DFT results

1. InScS3 in P63/mmc: PBE formation energy per atom -1.12 eV/atom
2. RuSb₄ in P2₁/c: PBE Debye temperature (elastic) 212.3 K
3. TiPtAl₂ in Fm3̄m, uniaxial strain ε = +1% along [110]: PBE density of electronic states g(E) within roughly 0.2 eV on either side of the Fermi level 0.680 states/eV per atom, average Fermi velocity 2.883 10⁵ m/s, spin polarisation in the vicinity of the Fermi level 64.16 %, maximum local spin moment 1.324 μ_B, energy relative to the unstrained structure 0.727 meV per atom, longitudinal stress in uniaxial tension (+) or compression (−) 1.502 GPa
4. Ca₂HgH₆ in I4/mmm: HSEsol calculated energy gap 0.00 eV
5. sodium chromite in C2/m, at a pressure of 8 GPa: revTPSS maximum local spin moment 2.691 μ_B
6. GaB₅N₅P in P3m1, (0001) plane strained biaxially by -1.2%: PBE a-axis length 2.746 Å, unit-cell edge length c 14.02 Å, ρ_calc 4.077 g cm⁻³, nearest-neighbor distance averaged over all atoms 1.619 Å, minimum distance from P to its nearest neighbors 1.805 Å, longest P bond length in the first coordination shell 1.973 Å
7. ordered Nb₀.₇₅Ta₀.₂₅N in Pm3̄m, fixed Nb₃VN₄ cell: r2SCAN (remark: doubtful) density of electronic states g(E) within roughly 0.2 eV on either side of the Fermi level 0.390 states/eV per atom
8. ordered In₀.₂₅Ga₀.₇₅Te in P3m1: PET-MAD-S 1.6+D3(BJ) (machine-learned potential) (remark: without LO-TO splitting) maximum zone-center phonon frequency (no LO-TO splitting) 288 1/cm
9. ordered Sn₀.₆₂₅Ge₀.₃₇₅O in Cm: LDA (remark: doubtful: the cell's symmetry or starting geometry may have kept it from a lower structure) directionally averaged hole effective mass (harmonic mean) 1.096 mₑ
10. Mg₂CdCaO₄ in Cm: r2SCAN directionally averaged hole effective mass (harmonic mean) 2.541 mₑ
11. VCo₃Si₄ in R3: SevenNet-l3i5 (machine-learned potential) formation energy per atom -0.54 eV/atom
12. Rb₂Na₃VO₄ in Ibam: PBE+U formation energy per atom -1.70 eV/atom
13. HfNbO₄ in P4̄m2, at a pressure of 6 GPa: PET-OMat-S (machine-learned potential) cell volume per atom 10.7 Å3/atom
14. hafnium oxide in I4₁/amd, fixed TiO₂ cell: PBE0 calculated Eg^dir 7.143 eV [observed: unstrained HfO2 (monoclinic, P21/c): smallest direct gap = 5.61 eV (powder, 300 K, diffuse reflectance)]
15. NbSi₂C₃ in I4̄m2, uniaxial strain ε = -3% along [001]: PBEsol calculated energy gap 0.00 eV
16. FeCo₂Te₄ in C2/m, at a pressure of 5 GPa: PBEsol density of electronic states g(E) within roughly 0.2 eV on either side of the Fermi level 0.689 states/eV per atom, spin polarisation in the vicinity of the Fermi level -10.45 %, maximum local spin moment 1.084 μ_B
17. WC-type vanadium nitride in P6̄m2: AM05 cell volume per atom 8.4 Å3/atom [observed: VN (Fm-3m): volume = 8.82 Å³/atom (293 K, diffraction)]
18. BiSbTe₃ in R3m, uniaxial strain ε = +1.5% along [112̄0]: LDA cell volume per atom 32.4 Å3/atom
19. Mo4SSe7 in Pm, -1% uniaxial strain along [100]: GFN1-xTB (tight binding) (remark: doubtful: it relaxed to a cell whose proportions differ from the given one's by over 8%) cell volume per atom 19.8 Å3/atom
20. MgCdZnTe₃ in P3m1, biaxially strained by +1% in the (0001) plane, cell otherwise fixed: PBE directionally averaged hole effective mass (harmonic mean) 0.222 mₑ, energy relative to the unstrained structure 1.714 meV per atom, ⟨σ∥⟩ (tension positive) 0.807 GPa
21. CuNbO₃ in R3̄: PBE+U (remark: doubtful: it includes the strain energy of another functional's geometry) energy relative to the R3̄c phase -11.79 meV per atom
22. Hf3Zr2B4N in R3m: PBEsol ρ_calc 9.584 g cm⁻³, nearest-neighbor distance averaged over all atoms 2.358 Å, a-axis length 3.343 Å, unit-cell edge length c 41.64 Å, ⟨dNN⟩ (B site, 6-fold coordination) 2.393 Å
23. CuPt-ordered GaAlAs2 in R3m, -3% uniaxial strain along [0001]: CHGNet 0.3.0 (machine-learned potential) energy relative to the unstrained structure 1.737 meV per atom, longitudinal stress in uniaxial tension (+) or compression (−) -0.872 GPa
24. Ti₂YScO₆ in P3m1: PBEsol net magnetization 0.19 μ_B/atom
25. Li4CoAuIn2 in R3m: r²SCAN+rVV10 (remark: doubtful: it includes the strain energy of another functional's geometry) formation energy per atom -0.25 eV/atom
26. Sn₃Ge₂SiN₈ in C2/m, uniaxial strain ε = -1% along [001]: PET-OMat-S (machine-learned potential) energy relative to the unstrained structure 1.254 meV per atom, longitudinal stress in uniaxial tension (+) or compression (−) -3.451 GPa
27. Au₄GeSiSb₄ in Amm2, fixed Au₄PbSiSb₄ cell: PBEsol nearest-neighbor distance averaged over all atoms 2.661 Å, ⟨dNN⟩ (Ge site, 9-fold coordination) 2.933 Å
28. Hf3Ta2S6Se4 in P3m1, +1.2% biaxial strain in the (0001) plane: LDA density of electronic states g(E) within roughly 0.4 eV on either side of the Fermi level 0.281 states/eV per atom
29. Ni3Pd in R-3m: EAM (force field) bulk modulus B0 152 GPa
30. bismuth telluride in R3̄m: GW (G0W0 from PBEsol) calculated energy gap 0.47 eV [observed: band gap = 0.15 eV (tellurobismuthite)]
31. Rb₂PdAgF₆ in Fm3̄m, fixed K₂PdAgF₆ cell: PBEsol density of electronic states g(E) within roughly 0.2 eV on either side of the Fermi level 0.368 states/eV per atom
32. VNbC₂ in P6̄: PET-OMat-S (machine-learned potential) (remark: without LO-TO splitting) maximum zone-center phonon frequency (no LO-TO splitting) 737 1/cm